## OsSbS in P21/c
DFT-HSE06 results
calculated smallest valence-to-conduction band separation at the same k-point: 2.05 eV
calculated band gap with SOC: 1.82 eV
observed: band gap = 1.2 eV (powder, 300 K, handbook value), band gap = 1.2 eV (thermal gap, from data above 700 K, resistivity vs temperature)

## ordered Ga₀.₅Al₁.₅Te₃ in #1
r²SCAN+rVV10 results
calculated smallest valence-to-conduction band separation at the same k-point: 1.55 eV

## Cs₂MgS₃ in #2
DFT-HSE06 results
calculated smallest valence-to-conduction band separation at the same k-point: 3.50 eV

## cadmium hydroxyfluoride in #19
DFT-HSE06 results
calculated smallest valence-to-conduction band separation at the same k-point: 3.88 eV

## SrLaSnSbO₇ in #74
DFT-HSE06 results
calculated smallest valence-to-conduction band separation at the same k-point: 2.92 eV

## Mg₅Al₂Te₈ in #119
DFT-HSE06 results
calculated smallest valence-to-conduction band separation at the same k-point: 2.29 eV
calculated band gap with SOC: 2.06 eV

## Pd₂SeBr₂ in #119
DFT-r2SCAN results
calculated smallest valence-to-conduction band separation at the same k-point: 0.77 eV

## Ge₂SiN₄ in #11
DFT-HSE06 results
calculated smallest valence-to-conduction band separation at the same k-point: 4.55 eV

## Cu₂BeSiTeS₃ in #7
DFT-HSE06 results
calculated smallest valence-to-conduction band separation at the same k-point: 3.01 eV
crystallographic density Dx: 4.28 g cm⁻³

## Li₂Ga₂Ge₂Si₁₀Se₂S in #164
DFT-HSE06 results
calculated smallest valence-to-conduction band separation at the same k-point: 1.29 eV

## CaHf₃O₇ in #63
DFT-HSE06 results
calculated smallest valence-to-conduction band separation at the same k-point: 5.56 eV
calculated band gap with SOC: 5.51 eV
crystallographic density Dx: 8.38 g cm⁻³
E_hull (compound itself excluded from the hull): 48 meV per atom

## NaSrSb in P-62m
DFT-HSE06 results
calculated smallest valence-to-conduction band separation at the same k-point: 1.58 eV

## BiScO3 in R3c
DFT-HSE06 results
calculated smallest valence-to-conduction band separation at the same k-point: 4.36 eV
calculated band gap with SOC: 3.83 eV

## CuMg₂InTe₄ in #82
DFT-HSE06 results
calculated smallest valence-to-conduction band separation at the same k-point: 1.88 eV
calculated band gap with SOC: 1.64 eV

## Cs2GeCl4 in Pnma
DFT-HSE06 results
calculated smallest valence-to-conduction band separation at the same k-point: 4.72 eV
calculated band gap with SOC: 4.68 eV

## Na₂Cu₂MgSi₂Se₆ in #5
DFT-HSE06 results
calculated smallest valence-to-conduction band separation at the same k-point: 2.78 eV
calculated band gap with SOC: 2.69 eV